formula & space group & theory & remark & result & measured \\
\hline
TbVO4 & I41/amd & r2SCAN+D3 & - & incompressibility 146 GPa & bulk modulus 122 GPa (zircon, powder, 300 K, high-pressure synchrotron XRD) \\
C15 CaAl₂ & Fd3̄m & BLYP & - & shear modulus (isotropic average) 32.3 GPa; polycrystalline Young's modulus E 79.3 GPa; ν (polycrystalline) 0.228; second-order elastic constant C11 93.1 GPa; second-order elastic constant C12 26.2 GPa; second-order elastic constant C13 26.2 GPa & Young's modulus 85.5 GPa (nanoindentation), C11 97 GPa \\
BiNbO4 & Pnna & r2SCAN+D3 & of the electrons alone, at long wavelengths & refractive index n 2.37; double refraction 0.0901 & - \\
B2 ScRu & - & BEEF-vdW & - & average volume per atom 16.6 A^3/atom & volume 16.43 Å³/atom (diffraction) \\
η-carbide-type Ti₄Ni₂O & - & r2SCAN+D3 & - & incompressibility 190 GPa & - \\
orthorhombic cadmium antimonide & Pbca & vdW-DF2 & - & second-order elastic constant C33 45.9 GPa; second-order elastic constant C44 11.9 GPa; second-order elastic constant C66 13.4 GPa & - \\
RbBi2 & Fd-3m & B3LYP & - & average volume per atom 39.6 A^3/atom & - \\
CsYTe3O8 & R-3 & BEEF-vdW & - & average volume per atom 18.5 A^3/atom & volume 17.48 Å³/atom (298 K, diffraction) \\
zinc-blende GaSb & F-43m & HSEsol & - & high-frequency relative permittivity 13.8 & electronic permittivity 14.44 (300 K, reflectance and oscillator fit) \\
C14 TiCr₂ & P6₃/mmc & optB86b-vdW & - & shear modulus (isotropic average) 71.0 GPa; polycrystalline Young's modulus E 191 GPa; ν (polycrystalline) 0.347; second-order elastic constant C11 325 GPa; second-order elastic constant C12 149 GPa; second-order elastic constant C13 155 GPa & - \\
cubic cadmium fluoride & - & r2SCAN+D3 & - & E_form -2.50 eV per atom & formation enthalpy -700 kJ/mol (298 K, thermochemical tables) \\
Heusler Pd₂MnSn & - & r2SCAN0 & - & magnetization M 1.17 μB per atom & saturation moment per atom 1.058 μB (saturation magnetisation) \\